DFT results

Q: What does HSE give for Cs2PdH6 in Fm-3m?
A: The Poisson's ratio (Hill average) is 0.306, the longitudinal speed of sound in a polycrystal is 2.401 km/s, the transverse speed of sound in a polycrystal is 1.269 km/s and the elastic Debye temperature is 154.2 K.

Q: What does r²SCAN give for La2CrRu3P4 in P-4m2?
A: The spin polarisation near the Fermi level is -2.40 % and the largest spin moment on one atom is 3.300 μB.

Q: What does GGA-PBEsol give for Sb7O5F11 in C2 (under an applied pressure of 2.5 GPa)?
A: The calculated smallest direct gap is 3.649 eV.

Task: estimate the PET-OMAD-S (machine-learned potential) result for MgPd5Al4 in P4/mmm (remark: without LO-TO splitting).
Answer: highest zone-center phonon frequency 320 cm-1

Task: estimate the GGA-PBEsol result for TaNbWMo in P-43m.
Answer: volume 16.4 Å³/atom

Q: What does GGA-PBEsol give for Ag3AlGa2S6 in P31c?
A: The bulk modulus is 85 GPa.

Q: What does HSE give for In5N2As2Sb in R3m?
A: The calculated band gap is 0.00 eV.

Task: estimate the r²SCAN result for Ca3Ag2Ga in P4/mmm (+2% biaxial strain parallel to (100), zero out-of-plane strain).
Answer: mean distance to the nearest neighbour 3.220 Å, shortest distance from Ag to its first shell of neighbours 3.232 Å and longest distance from Ag to its first shell of neighbours 3.235 Å

Q: What does r²SCAN give for Li2HgSiS2Se2 in Ama2 (remark: doubtful)?
A: The hole mass (harmonic mean over directions) is 0.657 m_e.

Q: What does GGA-PBEsol give for Zn2In2N2SO in Pm?
A: The formation energy is -0.48 eV/atom.

Q: What does HSE give for In4Se3 in Pnnm?
A: The lattice constant a is 12.47 Å, the lattice constant b is 15.68 Å, the lattice constant c is 4.112 Å, the density is 5.750 g/cm³, the mean distance to the nearest neighbour is 2.715 Å and the shortest distance from In to its first shell of neighbours is 2.640 Å.
Measurements on it find a = 15.287, b = 12.306, c = 4.08 Å (powder X-ray diffraction, on the paper's own axes).

Task: estimate the mBEEF result for CsErS2 in R-3m.
Answer: net magnetic moment 0.75 μB/atom